Q: What does PET-OMat-S (machine-learned potential) give for a neutral Ba vacancy in BaCd2Sb2 [P-3m1] (30-atom cell, from the pure elements)?
A: The formation energy is 3.54 eV.

Task: estimate the r²SCAN result for a sheet of InNbP2Br2 [Pm] (2 layers) (remark: doubtful).
Answer: ionization potential 6.01 eV

Q: What does HSE03 give for BaPbHfZrO6 [Pmmm]?
A: The computed band gap is 4.38 eV.

Q: What does WC give for SnGeSTe [Cm]?
A: The computed smallest direct gap is 0.377 eV.

Task: estimate the GGA-PBE result for a (100)-oriented surface of YTaO4 [P21] (15.3 Å film).
Answer: electron affinity 3.90 eV

Q: What does DFT-LDA give for the (11-20) surface of wurtzite AlN [P63mc] (6.3 Å film)?
A: The ionization potential is 6.13 eV.
In experiments on AlN (P63mc), the ionisation energy is 9.5 eV (air-exposed epitaxial film, unchanged after sputter and anneal, synchrotron ARUPS).

Q: What does PBE+D3(BJ) give for chalcopyrite AgGaTe2?
A: The computed band gap is 0.34 eV.
Measurements on it find a band gap of 1.32 eV (chalcopyrite, 298 K, direct).

Task: estimate the GGA-PBEsol result for a (110)-oriented surface of RuCuAl2 [P4/mmm] (6.4 Å film).
Answer: density of states within about 0.2 eV of the Fermi level 0.415 states/eV per atom

Q: What does GGA-PBE give for the Ge_Ga defect (next to 4 Sb) in Ga3AsSb2 [P3m1] (1 in 12)?
A: The substitution energy is 0.84 eV.

Q: What does mBJ give for the Te_I defect in paraelectric SbSI (1 in 8)?
A: The net spin moment of the cell is 1 μB and the largest spin moment on one atom is 0.474 μB.

Q: What does PBE0 give for the (11-20) surface of In5P3Sb2 [R3m] (8.7 Å film)?
A: The computed band gap is 2.20 eV.

Q: What does MACE-MPA-0 (machine-learned potential) give for NaAgO [F-43m]?
A: The formation energy is -0.62 eV per atom.

Task: estimate the GGA-PBEsol result for the (11-20) surface of Cs2SnF6 [P-3m1] (12.6 Å film).
Answer: electron affinity 2.75 eV

Task: estimate the MACE-MPA-0 (machine-learned potential) result for the Bi_Te defect in CdHg3Se2Te2 [Cmm2] (1 in 8).
Answer: substitution energy 1.06 eV

Q: What does PET-MAD-S 1.6 (machine-learned potential) give for In6Al2As5PSb2 [Imm2]?
A: The formation energy is -0.36 eV per atom.

Task: estimate the GGA-PBE result for W substituting for Mo (next to 4 Ir and 8 Mo) in Mo6IrCu [P4/mmm] (8.33% W).
Answer: lattice constant a 3.943 Å, lattice constant c 7.808 Å, mean distance from the doped site to its 12 nearest neighbours 2.795 Å and change in volume per atom 0.183 %

Q: What does PBE+D3(BJ) give for the neutral Se_W defect in TaWS2Se2 [P3m1] (24-atom cell)?
A: The density of states within about 0.4 eV of the Fermi level is 0.491 states/eV per atom.

Q: What does GGA-PBEsol give for calcite-type AlBO3?
A: The lattice constant a is 4.478 Å and the lattice constant c is 13.72 Å.
Measurements on it find a = 4.464, c = 13.745 Å (diffraction).

Q: What does GGA-PBE give for Sr2Bi2O4BrCl [Amm2]?
A: The mean distance from Cl to its 20 nearest neighbours is 3.768 Å.

Q: What does GGA-PBEsol give for Si5GeN8 [R-3m]?
A: The energy of mixing from Si3N4 and Ge3N4 in the Fd-3m structure is 39.88 meV/atom.

Task: estimate the r2SCAN+D3(BJ) result for BiSb3S2Te4 [Cm] (remark: doubtful: the gap is so narrow that the bands may be inverted).
Answer: mean electron effective mass 0.18 electron masses

Task: estimate the MACE-MPA-0+D3(BJ) (machine-learned potential) result for Ge2N2O [Cmc21].
Answer: formation energy -0.69 eV per atom

Task: estimate the GGA-PBEsol result for Cd5Zn2S7 [R3m].
Answer: lattice constant a 4.017 Å and lattice constant c 69.58 Å

Task: estimate the PET-OMat-S (machine-learned potential) result for the (0001) surface of Ga [R-3m] (18.4 Å film).
Answer: surface energy 0.67 J/m²
Measurements on Ga (Cmce) find a mean surface energy of 0.77 J/m² (293 K).

Q: What does GLLB-SC give for Ge3Si3N8 [P-6]?
A: The computed widest gap near the Fermi level is 5.131 eV and the computed gap between filled and empty levels is 5.131 eV.

Q: What does GGA-PBE give for SnSiGe2O8 [P-1]?
A: The bulk modulus is 220 GPa.

Task: estimate the MACE-MPA-0 (machine-learned potential) result for the (001) surface of FeS [Pnma] (8.4 Å film).
Answer: surface energy 0.38 J/m²

Q: What does rSCAN give for a neutral Si vacancy in Y2Ti2GeSi [P4mm] (24-atom cell, from the pure elements) (remark: doubtful: it includes the strain energy of another functional's geometry)?
A: The formation energy is 3.39 eV.

Task: estimate the GGA-PBE result for F substituting for O (site 3 of 3) in Mg4ZnO5 [R-3m] (1 in 20).
Answer: lattice constant a 3.034 Å, lattice constant c 37.39 Å, mean distance from the doped site to its 6 nearest neighbours 2.270 Å and change in volume per atom 2.118 %

Task: estimate the PET-OMAD-S (machine-learned potential) result for Zr2TiC3 [Immm].
Answer: energy of mixing from ZrC and TiC in the Fm-3m structure 62.12 meV/atom

Q: What does MACE-MPA-0 (machine-learned potential) give for a neutral Sn-on-S antisite in Sn3SSe2 [P-3m1] (24-atom cell, from the pure elements)?
A: The formation energy is 1.43 eV.

Task: estimate the GGA-PBE result for the neutral Li_i defect in greenockite (CdS) (36-atom cell, Cd-rich).
Answer: formation energy -0.07 eV